Simulation summary

crystal & space group & system & theory & remark & result & observed \\
\hline
rhombohedral elemental bismuth & R$\bar{3}$m & - & MACE-MPA-0 (machine-learned potential) & - & average volume per atom 37 Å3/atom & volume 35.07 Å³/atom (78 K, diffraction) \\
vacancy-ordered double perovskite Rb2TiCl6 & Fm-3m & (111) surface, 17.7 Å film & DFT-PBE & - & CBM depth below vacuum 4.5 eV & - \\
CoNiCu & P3m1 & (11$\bar{2}$0) face, 4.9 Å thick & DFT-PBEsol & - & ⟨d$_{NN}$⟩ 2.364 Å; extent of the slab's atomic coordinates along the surface normal 3.663 Å; shortest interatomic distance d$_{min}$ 2.328 Å & - \\
ordered In$_{0.5}$Ga$_{0.5}$AlO$_{3}$ & R3, No. 146 & neutral $\mathrm{In_{Ga}}$, 40-site supercell, all Δμ = 0 relative to the elemental phases & DFT-PBEsol & - & ΔE$_{f}$ 1.1 eV & - \\
palladium ditelluride & - & (10-10) film, about 10 Å thick, with selenium in place of the outermost tellurium & LDA (VWN) & - & D(E) averaged from about 0.2 eV below to about 0.2 eV above E$_{F}$ 0.400 states/eV per atom & - \\
Zn$_{5}$S$_{2}$Se$_{2}$Te & Imm2 & (100) face, 4.0 Å thick & DFT-PBE & - & CBM depth below vacuum 2.7 eV & - \\
LuInAl$_{2}$O$_{6}$ & R3 & - & SevenNet-l3i5 (machine-learned potential) & - & ΔE$_{mix}$ vs. R3c LuAlO$_{3}$ and R3c InAlO$_{3}$ 5.965 meV atom⁻¹ & - \\
SbAs$_{7}$S$_{12}$ & Pm & - & GLLB-SC & doubtful & reciprocal of the direction-averaged inverse hole effective mass 0.704 m_0 & - \\